Simulation summary

compound  symmetry  system  theory  result  measured
Pu2Ir3Rh3B4  P6/mmm  1 + 1 superlattice  PET-OMat-S (machine-learned potential)  single-crystal elastic constant C44 120.5 GPa; VRH Poisson's ratio 0.273; polycrystalline longitudinal sound velocity 5.110 km/s; isotropic aggregate VS 2.855 km/s; Debye temperature derived from elastic moduli 398.3 K  -
AgGaSeS  No. 115  2/2 superlattice  DFT (PBEsol)  single-crystal elastic constant C44 26.12 GPa; VRH Poisson's ratio 0.362; polycrystalline longitudinal sound velocity 4.168 km/s; isotropic aggregate VS 1.938 km/s; Debye temperature derived from elastic moduli 229.9 K  -
CaYS2  P4/mmm  -  MACE-MPA-0 (machine-learned potential)  single-crystal elastic constant C44 35.78 GPa; Γ-point frequency of the computational cell's topmost phonon branch 257.7 cm-1; VRH Poisson's ratio 0.233; polycrystalline longitudinal sound velocity 6.151 km/s; isotropic aggregate VS 3.631 km/s; Debye temperature derived from elastic moduli 427.4 K  -
ZnO  -  -  PET-OMat-S+D3(BJ) (machine-learned potential)  single-crystal elastic constant C44 40.66 GPa; VRH Poisson's ratio 0.355; polycrystalline longitudinal sound velocity 5.896 km/s; isotropic aggregate VS 2.793 km/s; Debye temperature derived from elastic moduli 407.1 K  C44 = 42.47 GPa (single crystal, 300 K), Poisson's ratio = 0.348 (ceramic, 298 K, 1.8% porosity), longitudinal speed of sound = 6.4 km/s (300 K), transverse speed of sound = 2.95 km/s (zincite), Debye temperature = 416 K (wurtzite, extrapolated to 0 K)
CsRbAgCuTe2  No. 187  2/2 superlattice  PET-MAD-S 1.6 (machine-learned potential)  single-crystal elastic constant C44 13.09 GPa; VRH Poisson's ratio 0.252; polycrystalline longitudinal sound velocity 3.054 km/s; isotropic aggregate VS 1.759 km/s; Debye temperature derived from elastic moduli 178.8 K  -
Ta4MoWFe2  No. 123  1/1 superlattice  MACE-MPA-0 (machine-learned potential)  single-crystal elastic constant C44 75.24 GPa; VRH Poisson's ratio 0.338; polycrystalline longitudinal sound velocity 5.265 km/s; isotropic aggregate VS 2.603 km/s; Debye temperature derived from elastic moduli 346.8 K  -
Nb3TaTiMo2  No. 166  2/2 superlattice  PET-OMat-S (machine-learned potential)  single-crystal elastic constant C44 47.56 GPa; VRH Poisson's ratio 0.415; polycrystalline longitudinal sound velocity 4.814 km/s; isotropic aggregate VS 1.833 km/s; Debye temperature derived from elastic moduli 239.4 K  -
Ta2WTi  No. 123  -  EAM (force field)  single-crystal elastic constant C44 103.6 GPa; Γ-point frequency of the computational cell's topmost phonon branch 242.1 cm-1; VRH Poisson's ratio 0.323; polycrystalline longitudinal sound velocity 4.453 km/s; isotropic aggregate VS 2.276 km/s; Debye temperature derived from elastic moduli 293.9 K  -
WZ GaAs  -  -  MACE-MPA-0+D3(BJ) (machine-learned potential)  single-crystal elastic constant C44 28.21 GPa; VRH Poisson's ratio 0.303; calculated Vickers hardness (empirical relation) 5.235 GPa; polycrystalline longitudinal sound velocity 4.840 km/s; isotropic aggregate VS 2.574 km/s; Debye temperature derived from elastic moduli 301.3 K  GaAs (F-43m): Poisson's ratio = 0.24, Knoop hardness = 7.35 GPa (Knoop microindentation), longitudinal speed of sound = 5.12 km/s, transverse speed of sound = 3.35 km/s (300 K); GaAs (phase not stated): Debye temperature = 359 K (150 K, calorimetric)
Ni2Au  P-3m1  -  SevenNet-l3i5 (machine-learned potential)  single-crystal elastic constant C44 46.49 GPa; Γ-point frequency of the computational cell's topmost phonon branch 272.6 cm-1; VRH Poisson's ratio 0.361; polycrystalline longitudinal sound velocity 4.096 km/s; isotropic aggregate VS 1.909 km/s; Debye temperature derived from elastic moduli 266.5 K  -
K6OS2  No. 164  -  MACE-MPA-0 (machine-learned potential)  single-crystal elastic constant C44 13.72 GPa; Γ-point frequency of the computational cell's topmost phonon branch 287.1 cm-1; VRH Poisson's ratio 0.254; polycrystalline longitudinal sound velocity 4.276 km/s; isotropic aggregate VS 2.455 km/s; Debye temperature derived from elastic moduli 268.8 K  -
GaVO4  I-4  -  SevenNet-l3i5+D3(BJ) (machine-learned potential)  single-crystal elastic constant C44 7.39 GPa; VRH Poisson's ratio 0.100  -
LaCuSi  No. 194  -  MACE-MPA-0 (machine-learned potential)  single-crystal elastic constant C44 31.79 GPa; VRH Poisson's ratio 0.287; polycrystalline longitudinal sound velocity 4.245 km/s; isotropic aggregate VS 2.322 km/s; Debye temperature derived from elastic moduli 276.4 K  -
GeInBiSe  No. 156  -  MACE-MPA-0+D3(BJ) (machine-learned potential)  single-crystal elastic constant C44 13.76 GPa; Γ-point frequency of the computational cell's topmost phonon branch 222.6 cm-1; VRH Poisson's ratio 0.360  -
AgGa3As2Se2  No. 115  -  PET-MAD-S 1.6 (machine-learned potential)  single-crystal elastic constant C44 30.94 GPa; VRH Poisson's ratio 0.297; polycrystalline longitudinal sound velocity 4.163 km/s; isotropic aggregate VS 2.238 km/s; Debye temperature derived from elastic moduli 258.2 K  -
AgCu  No. 166  -  EAM (force field)  single-crystal elastic constant C44 31.66 GPa; Γ-point frequency of the computational cell's topmost phonon branch 210.3 cm-1; VRH Poisson's ratio 0.364; polycrystalline longitudinal sound velocity 4.101 km/s; isotropic aggregate VS 1.898 km/s; Debye temperature derived from elastic moduli 258.4 K  -
Ni2Pd2GeSi  No. 123  2/2 superlattice  MACE-MPA-0 (machine-learned potential)  single-crystal elastic constant C44 37.96 GPa; VRH Poisson's ratio 0.367; polycrystalline longitudinal sound velocity 4.922 km/s; isotropic aggregate VS 2.258 km/s; Debye temperature derived from elastic moduli 309.1 K  -
Cu2ScAlO4  No. 166  1/1 superlattice  BLYP  single-crystal elastic constant C44 27.00 GPa; VRH Poisson's ratio 0.325; polycrystalline longitudinal sound velocity 6.679 km/s; isotropic aggregate VS 3.402 km/s; Debye temperature derived from elastic moduli 494.2 K  -
Ta2VMn  P4/mmm  -  SevenNet-0 (machine-learned potential)  single-crystal elastic constant C44 34.46 GPa; Γ-point frequency of the computational cell's topmost phonon branch 248.6 cm-1; VRH Poisson's ratio 0.402; polycrystalline longitudinal sound velocity 4.621 km/s; isotropic aggregate VS 1.871 km/s; Debye temperature derived from elastic moduli 256.5 K  -
CsPbAs  R3m  -  PET-OMAD-S (machine-learned potential)  single-crystal elastic constant C44 13.87 GPa; VRH Poisson's ratio 0.276; polycrystalline longitudinal sound velocity 2.493 km/s; isotropic aggregate VS 1.387 km/s; Debye temperature derived from elastic moduli 138.8 K  -
SrPbH2O2ClBr  P3m1  1 + 1 superlattice  MACE-MPA-0 (machine-learned potential)  single-crystal elastic constant C44 10.67 GPa; Γ-point frequency of the computational cell's topmost phonon branch 3647 cm-1; VRH Poisson's ratio 0.332; polycrystalline longitudinal sound velocity 3.508 km/s; isotropic aggregate VS 1.760 km/s; Debye temperature derived from elastic moduli 215.4 K  -
Hf3Zr3Ru4Ir2  No. 123  1/1 superlattice  SevenNet-0 (machine-learned potential)  single-crystal elastic constant C44 35.16 GPa; VRH Poisson's ratio 0.451; polycrystalline longitudinal sound velocity 4.168 km/s; isotropic aggregate VS 1.245 km/s; Debye temperature derived from elastic moduli 162.4 K  -
NbWGa  No. 107  -  PET-OMat-S (machine-learned potential)  single-crystal elastic constant C44 90.01 GPa; Γ-point frequency of the computational cell's topmost phonon branch 239.2 cm-1; VRH Poisson's ratio 0.291; polycrystalline longitudinal sound velocity 5.163 km/s; isotropic aggregate VS 2.802 km/s; Debye temperature derived from elastic moduli 364.7 K  -
LiBS2  I-42d  -  MACE-MPA-0 (machine-learned potential)  single-crystal elastic constant C44 54.14 GPa; Γ-point frequency of the computational cell's topmost phonon branch 654.2 cm-1; VRH Poisson's ratio 0.289; polycrystalline longitudinal sound velocity 7.593 km/s; isotropic aggregate VS 4.134 km/s; Debye temperature derived from elastic moduli 558.5 K  -
Co2AgSn  No. 123  -  DFT (PBEsol)  single-crystal elastic constant C44 109.2 GPa; VRH Poisson's ratio 0.335; polycrystalline longitudinal sound velocity 4.934 km/s; isotropic aggregate VS 2.458 km/s; Debye temperature derived from elastic moduli 341.1 K  -
KInO2  No. 194  -  SevenNet-0 (machine-learned potential)  single-crystal elastic constant C44 27.03 GPa; VRH Poisson's ratio 0.297; polycrystalline longitudinal sound velocity 5.175 km/s; isotropic aggregate VS 2.778 km/s; Debye temperature derived from elastic moduli 373.5 K  -
IrCo4  No. 87  -  SevenNet-l3i5 (machine-learned potential)  single-crystal elastic constant C44 191.4 GPa; Γ-point frequency of the computational cell's topmost phonon branch 243.6 cm-1; VRH Poisson's ratio 0.300; polycrystalline longitudinal sound velocity 5.353 km/s; isotropic aggregate VS 2.860 km/s; Debye temperature derived from elastic moduli 422.1 K  -
RbZnP  No. 194  -  PET-MAD-S 1.6+D3(BJ) (machine-learned potential)  single-crystal elastic constant C44 20.80 GPa; VRH Poisson's ratio 0.205; polycrystalline longitudinal sound velocity 4.644 km/s; isotropic aggregate VS 2.827 km/s; Debye temperature derived from elastic moduli 316.7 K  -
rutile GeO2  No. 136  -  rigid-ion Morse (force field)  single-crystal elastic constant C44 168.9 GPa; VRH Poisson's ratio 0.256; polycrystalline longitudinal sound velocity 9.014 km/s; isotropic aggregate VS 5.164 km/s; Debye temperature derived from elastic moduli 809.2 K  C44 = 161.5 GPa (rutile structure, 298 K), Poisson's ratio = 0.26 (tetragonal), longitudinal speed of sound = 8.56 km/s (rutile, 298 K), transverse speed of sound = 4.85 km/s (rutile, polycrystal), Debye temperature = 870 K (tetragonal)
DyCuOTe  No. 129  -  SevenNet-l3i5 (machine-learned potential)  single-crystal elastic constant C44 3.05 GPa; Γ-point frequency of the computational cell's topmost phonon branch 458.8 cm-1; VRH Poisson's ratio 0.408  -
Mo2CoNi  No. 139  -  DFT (PBEsol)  single-crystal elastic constant C44 174.2 GPa; VRH Poisson's ratio 0.306  -
Sc4Co3Ga  P4/mmm  -  MACE-MPA-0 (machine-learned potential)  single-crystal elastic constant C44 49.82 GPa; VRH Poisson's ratio 0.297; polycrystalline longitudinal sound velocity 5.494 km/s; isotropic aggregate VS 2.954 km/s; Debye temperature derived from elastic moduli 387.9 K  -